[LDA] C2 Co1 Fe1 O6 (space group No. 148), (0001) in-plane biaxial strain of -2.4%, no out-of-plane cell relaxation: calculated energy gap = 0.00 eV
[HSE06] Al2 In1 P3 (space group No. 156), constrained to the InAl2As3 lattice: calculated energy gap = 2.08 eV
[PBE0] orthorhombic caesium lead bromide (space group No. 62), under biaxial strain of -2.4% in the (001) plane: calculated energy gap = 4.51 eV
[HSE06@PBE] aluminum trichloride (space group No. 12), under biaxial strain of -0.75% in the (001) plane: calculated energy gap = 6.60 eV
[HSE06@PBE] NaMgF3 (space group Pm-3m): calculated energy gap = 8.26 eV
[LDA] Sr3AlNbO7 (space group I4mm) (remark: doubtful: the gap is so narrow that the bands may be crossed or inverted): calculated energy gap = 0.12 eV
[HSE06@PBE] LiF (space group I4/mmm): calculated energy gap = 9.60 eV [measured: LiF (Fm-3m): band gap 13.6 eV (direct, at zone centre)]
[PBE0@PBE] Al2 La1 O6 Y1 (space group No. 44): calculated energy gap = 6.80 eV
[HSE06] VPtSSe3 (space group P3m1), +4.5% shear strain between [1-100] and [0001]: calculated energy gap = 0.00 eV
[RPBE] As1 In3 P1 Sb1 (space group No. 8), uniaxially strained by -1.5% along [100]: calculated energy gap = 0.00 eV
[optB86b-vdW] Zn2PbSn (space group Pm), -1% biaxial strain in the (001) plane: calculated energy gap = 0.00 eV
[PBE0@PBE] Ge1 O6 Si2 (space group No. 5), uniaxially strained by +0.75% along [100]: calculated energy gap = 7.25 eV
[LDA] La2GeI2 (space group R-3m): calculated energy gap = 0.32 eV
[PBEsol] Cu2 I1 P1 (space group No. 166): calculated energy gap = 0.00 eV
[GFN1-xTB (tight binding)] C1 Ge1 Si6 (space group No. 156): calculated energy gap = 0.00 eV
[PBE] Hf1 O8 Zr3 (space group No. 115): calculated energy gap = 4.13 eV
[SCAN] lutetium orthotantalate (space group No. 115), external pressure of 20 GPa: calculated energy gap = 2.32 eV
[WC] Mo1 N2 Ta1 (space group No. 156): calculated energy gap = 0.00 eV
[HSE06@PBE] Al5GaN6 (space group P31m): calculated energy gap = 5.13 eV
[HSE06] B1 K2 O4 Sc1 (space group No. 216): calculated energy gap = 4.42 eV
[PBE0] rutile-type magnesium difluoride: calculated energy gap = 9.91 eV [measured: optical gap 11.8 eV (single crystal, approximate one-photon absorption edge)]
[PBEsol] Y4MgZnS8 (space group F-43m), -0.75% uniaxial strain along [111]: calculated energy gap = 1.00 eV
[r2SCANh] As2 Ga2 In1 P1 (space group No. 156): calculated energy gap = 0.70 eV
[HSE06] Ge1 Li2 Pb1 S4 (space group No. 82): calculated energy gap = 2.10 eV [measured: Ge1 Li2 Pb1 S4 (I-42m): band gap 2.41 eV]
[PBEsol] Mg3SnS2Te2 (space group P4/mmm): calculated energy gap = 0.00 eV
[PBE0@PBE] O2 Pb1 Sn1, sheet, +2% in-plane biaxial strain: calculated energy gap = 3.89 eV
[HSE06@PBE] S2 Se1 Te3 Zn6 (space group No. 157): calculated energy gap = 1.19 eV
[HSE06] Pb2HfTiO6 (space group I4/m), -1.6% biaxial strain in the (001) plane: calculated energy gap = 3.33 eV
[RPBE] Al1 Ga1 In1 P3 (space group No. 8), uniaxially strained by -3% along [010]: calculated energy gap = 1.49 eV
[rSCAN] Ge3 O8 Zr1 (space group No. 21): calculated energy gap = 2.76 eV
[PBE] RhTe2 (space group Pnnm), +0.5% uniaxial strain along [010]: calculated energy gap = 0.00 eV [measured: unstrained RhTe2 (pyrite type, Pa-3): band gap 0 eV (a metal, no gap)]
[revPBE] Ge2 Si1 Ta1 (space group No. 115): calculated energy gap = 0.00 eV